We ran HSE06+D3(BJ) on ordered Cd0.5Zn0.5Se0.5Te0.5 (#156) (-1.5% strain applied along the [1-100] axis) and found that its computed band-gap energy is 1.51 eV.

We ran HSEsol on Te-I (+1.2% strain applied along the [0001] axis) and found that its computed band-gap energy is 0.47 eV. In experiments on unstrained Te (trigonal, P3121), the band gap is 0.32 eV (quoted from earlier literature).

When rock-salt AlAs (Fm-3m) is calculated with LDA+SOC, the computed band-gap energy is 0.00 eV. Experimentally, AlAs (F-43m) has a band gap of 2.2 eV (0 K).

We ran HSE on HfCrN2 (#123) and found that its computed band-gap energy is 0.00 eV.

When BiFe2AsO6 (#146) ((10-11)-layered antiferromagnetic order) is calculated with GGA-PBEsol, the computed band-gap energy is 0.60 eV.

When ordered HgS0.5Te0.5 (#156) (ε_biax = +2% in the (0001) plane, all other strains zero) is calculated with GGA-PBEsol, the computed band-gap energy is 0.00 eV.

When AlInScN3 (#107) is calculated with HSE, the computed band-gap energy is 1.95 eV.

We ran GGA-PBE on Ni2NbSc (#6) (-2.4% strain applied along the [100] axis) and found that its computed band-gap energy is 0.00 eV.

We ran HSE06@PBE on InGaN2 (P3m1) (+0.75% uniaxial strain along [1-100]) and found that its computed band-gap energy is 1.32 eV. Experimentally, In0.5Ga0.5N (alloy, wurtzite, P63mc) has a band gap of 1.75 eV (film, 295 K, optical absorption).

We ran GGA-PBE on Nb3Hf (#123) and found that its computed band-gap energy is 0.00 eV.

When W2Mo2GeSi7 (P4mm) (+1.2% biaxial strain in the (001) plane) is calculated with r²SCAN, the computed band-gap energy is 0.00 eV.

We ran HSE06@PBE on alpha-cristobalite SiO2 (P41212) and found that its computed band-gap energy is 7.41 eV. As measured, SiO2 (P3121) has a band gap of 8.6 eV (XPS valence edge plus core-level electron energy loss onset).